Ba2Sc2O5 in P4/mmm, at p = 9 GPa by r2SCAN -> volume 14.7 Å³ per atom
Ag2CdZrS4 in I-42m by B1WC -> computed band gap 2.28 eV
Hf2Cl4IBr3 in P1 by rVV10 -> computed band gap 2.65 eV
rhombohedral lanthanum gallate by PBEsol -> static dielectric constant 34.5; vs experimental value: LaGaO3 (orthorhombic, Pnma): static permittivity = 25 (at 1 MHz)
YSc2AlN4 in Pmmm by r²SCAN+SOC -> formation energy -1.80 eV per atom
AgScIrPt in F-43m by r2SCAN -> density 13.66 g/cm³, mean distance to the nearest neighbour 2.773 Å, lattice constant a 6.404 Å, mean distance from the Ag site to its 8 nearest neighbours 2.773 Å
Al3NP2 in P3m1, at p = 10 GPa by HSE06 -> computed band gap 0.98 eV
Ru2PtIn in I4/mmm by PET-MAD-S 1.6 (machine-learned potential) (remark: without LO-TO splitting) -> highest zone-center phonon 230 cm⁻¹
Nb6MoSn in Pm-3 by HSE06 -> formation energy -0.15 eV per atom
HfNb2Mo3 in Cmmm, at the lattice parameters of TaNb2Mo3 by HSEsol -> computed band gap 0.00 eV
Ti3Pt2PdCu2Al in Amm2 by SevenNet-l3i5 (machine-learned potential) -> volume 14.9 Å³ per atom
Ge4TeSSe6 in P3m1 by rVV10 (remark: doubtful: the cell and its end members may not have kept one structure) -> energy of mixing from Ge2SSe3 and Ge2TeSe3 in the P-3m1 structure 10.04 meV/atom
CaMnCr4Se8 in F-43m, +0.5% uniaxial strain parallel to [111] by HISS -> largest spin moment on one atom 4.612 μB, energy relative to the unstrained cell 0.138 meV/atom, uniaxial stress, positive in tension 0.388 GPa
TaPt in Cmcm, +3% biaxial strain in the (010) plane by r2SCAN -> volume 17.2 Å³ per atom
LaSiAl3 in I4mm by PET-MAD-S 1.6 (machine-learned potential) -> elastic constant C44 31.55 GPa, Poisson's ratio (Hill average) 0.329, longitudinal speed of sound in a polycrystal 5.585 km/s, transverse speed of sound in a polycrystal 2.823 km/s, elastic Debye temperature 347.6 K
MgCdSeTe in R3m by PBEsol -> volume 30.2 Å³ per atom
Ba2As in I4/mmm by SevenNet-l3i5 (machine-learned potential) -> volume 39.1 Å³ per atom; vs experimental value: volume = 38.07 Å³/atom (diffraction)
HfIr in P4/mmm by HSE06 -> formation energy -1.01 eV per atom; vs experimental value: HfIr (phase not stated): formation enthalpy = -196.1 kJ/mol (crystal structure not reported)
ZnCrO3 in R-3 by PBEsol -> magnetic moment 0.40 μB per atom
V4FeMo3 in Fmmm by r²SCAN+rVV10 -> volume 13.6 Å³ per atom
Ag3Al5 in P4mm by WC -> density of states within about 0.2 eV of the Fermi level 0.289 states/eV per atom
ZnGa2SiAsP3 in Cm by r2SCAN -> highest zone-centre vibration of the computed cell 469.4 cm⁻¹, energy of mixing from ZnGa2SiAs4 and ZnGa2SiP4 in the I-42m structure 4.131 meV/atom
gamma′-Fe4N in Pm-3m by r2SCAN -> lattice constant a 3.793 Å, density 7.221 g/cm³, mean distance to the nearest neighbour 2.054 Å, mean distance from Fe to its 2 nearest neighbours 2.093 Å; vs experimental value: a = 3.795 Å, density = 7.21 g/cm³ (roaldite, γ')
SrCaNI in P63mc by evGW0@r²SCAN -> computed smallest direct gap 3.391 eV